DFT results

## Au₃Rb₂CsSb₂ (R3̄m)
r²SCAN+D3(BJ) results
computed VBM–CBM gap: 1.29 eV

## Pt2Al (Pmma), +3% biaxial strain in the (001) plane
HSE12s results
computed VBM–CBM gap: 0.00 eV

## C₁₀H₂F₄O₂S (P1̄), at 2 gigapascals
r²SCAN+D3(BJ) results
computed VBM–CBM gap: 3.23 eV

## BiGaPt₂Zr₂ (I4̄2d)
HSE06 results
computed VBM–CBM gap: 1.28 eV

## CdBe4SSe4 (R3m)
PBEsol results
computed VBM–CBM gap: 1.15 eV

## AuUSb₂ (P4/nmm), +3% biaxial (001) strain at constant perpendicular cell length
HSEsol results
computed VBM–CBM gap: 0.00 eV

## AuAgRb₂Cl₅F (Fmm2)
ωB97X results
computed VBM–CBM gap: 6.25 eV

## NiCo₃Nb₄ (Amm2)
r2SCAN results
computed VBM–CBM gap: 0.00 eV

## Ga₅FeU (I4/mmm)
PBEsol+SOC results
computed VBM–CBM gap: 0.00 eV
observed: Ga5FeU (P4/mmm): band gap 0 eV (a metal, no gap)

## TiAgAl3 (P3m1), at 5 GPa
WC results
computed VBM–CBM gap: 0.00 eV

## Ta5WCo6 (Immm), on the lattice of Ta5WMo6
HSE06 results
computed VBM–CBM gap: 0.00 eV

## ZrTiCo2 (Fm-3m)
PBEsol results
computed VBM–CBM gap: 0.00 eV

## PbNb₇ (I4/mmm)
r2SCAN results
computed VBM–CBM gap: 0.00 eV

## C₂N₂ (oxalonitrile) (Pbca), at 1 gigapascals
HSE06+D3 results
computed VBM–CBM gap: 6.00 eV

## TaPd (P4/nmm), +2% uniaxial strain along [100], other dimensions held
HSE06 results
computed VBM–CBM gap: 0.00 eV

## Nb2SeS (Cm), +2% biaxial strain in the (001) plane, other dimensions held
r2SCAN results
computed VBM–CBM gap: 0.00 eV

## PdCo2RhO6 (R3), R3 order with 100% unlike pairs
PBEsol results
computed VBM–CBM gap: 0.00 eV

## Hg₄As₃P₅ (P1)
LMBJ results
computed VBM–CBM gap: 1.31 eV

## Co₃ZrB₂ (P6/mmm)
r²SCAN+rVV10 results
computed VBM–CBM gap: 0.00 eV

## La3Cu3Bi4 (I-43d)
PBEsol0 results
computed VBM–CBM gap: 1.14 eV

## Zn₂CaCs₂S₄ (C2/m)
r2SCAN results
computed VBM–CBM gap: 3.09 eV

## ScAuBrI₃ (P1)
HSE06 results
computed VBM–CBM gap: 2.96 eV

## RuRh₄ (R3̄m), in the unit cell of Rh₄Ni
BEEF-vdW results
computed VBM–CBM gap: 0.00 eV

## Pt₃CaSi₂ (P6/mmm)
HSE06 results
computed VBM–CBM gap: 0.00 eV

## monoclinic indium(II) selenide
HSE06+D3(BJ) results
computed VBM–CBM gap: 1.67 eV
observed: InSe (phase not stated): band gap 1.26 eV (direct)

## Mg₃BeS₂Se₂ (R3m)
rSCAN results
computed VBM–CBM gap: 3.11 eV

## C₆H₉InF₃NO (P2₁/c)
HSE06+D3(BJ) results
computed VBM–CBM gap: 4.98 eV

## Ag₃K₂CsC₆ (C2/m)
GW (G0W0@r²SCAN) results
computed VBM–CBM gap: 4.38 eV

## In3As2Sb (Immm), +3% biaxial strain in the (001) plane, other dimensions held
r2SCAN results
computed VBM–CBM gap: 0.00 eV

## Cu₂Pt₉Cr (P4/mmm)
LDA results
computed VBM–CBM gap: 0.00 eV

## Ni₇RuGe₄ (P3̄m1)
HSE06 results
computed VBM–CBM gap: 0.00 eV

## BiScNa₂Se₂S₂ (P2/m)
LAK results
computed VBM–CBM gap: 2.05 eV